## Li in Im-3m
LDA results
volume per atom: 19.2 Å3/atom
experiment: volume = 21.61 Å³/atom (293 K, diffraction)

## γ-zirconium monohydride in P4_2/mmc
PET-OMat-S (machine-learned potential) results
volume per atom: 13.1 Å3/atom
experiment: volume = 13.01 Å³/atom (diffraction)

## A15 IrV3
CHGNet 0.3.0 (machine-learned potential) results
volume per atom: 13.7 Å3/atom
experiment: volume = 13.70 Å³/atom (diffraction)

## Zr2P2S in P-3m1
r2SCAN results
volume per atom: 19.7 Å3/atom

## Mg2BaSb2 in P-3m1
PBEsol results
volume per atom: 31.6 Å3/atom
experiment: volume = 31.92 Å³/atom (diffraction)

## AlTi2B in P6_3/mmc
r2SCAN results
volume per atom: 15.0 Å3/atom

## K3LiI4 in Pm-3m
PBE+D3(BJ) results
volume per atom: 39.6 Å3/atom

## In2PAs in P-4m2
PET-OMAD-S (machine-learned potential) results
volume per atom: 26.8 Å3/atom